According to r²SCAN+SOC, AuSi4Sb2 (C2/m) (+2% biaxial strain in the (001) plane, other dimensions held) has a density of states within about 0.2 eV of the Fermi energy of 0.333 states/eV per atom.
At the GW (G0W0 from r²SCAN) level, Cd6S2Se3Te (Cm) (biaxial ε∥ = -1.6%, (001) plane) shows a calculated Eg of 1.26 eV.
According to r2SCAN, MnNi2Zn (R-3m) (remark: not the ground state) has a density of states within about 0.4 eV of the Fermi energy of 0.538 states/eV per atom and a maximum local spin moment of 3.800 Bohr magnetons.
At the r2SCAN level, Ag2CdPd4 (Immm) shows a formation energy from the elements of -0.19 eV per atom.
At the GW (G0W0 from r²SCAN) level, C5H8Te3 (C2/c) (at 4 GPa) shows a calculated lowest direct bandgap of 1.371 eV.
At the BEEF-vdW level, Fe5Hg (Cmmm) (remark: doubtful: it includes the strain energy of another functional's geometry) shows a formation energy from the elements of 0.32 eV per atom.
According to optB88-vdW, CdI2-type silicon(IV) sulfide (P-3m1) has a volume of 18.4 A^3/atom. When SiS2 (I-42d) is measured, the volume is 21.34 Å³/atom (diffraction).
According to r2SCAN, GaGdPd (P-62m) has a formation energy from the elements of -0.87 eV per atom.
At the rVV10 level, C20H14F4O4 (P-1) (at 0.5 GPa) shows a volume of 9.5 A^3/atom. Measurements on C20H14F4O4 (P-1) at ambient pressure find a volume of 10.56 Å³/atom (203 K, diffraction).
According to PBEsol, LiMgSi2Sr (P4_2/mmc) (in the SrMgZnSi2 lattice) has a B0 of 59 GPa.
At the PBEsol level, Al2CoIr2ReTi2 (P-4m2) shows a magnetization M of 0.01 μB per atom.
At the rMS-RPBEl level, NaAu3HfTe4 (P-43m) shows a volume of 31.1 A^3/atom.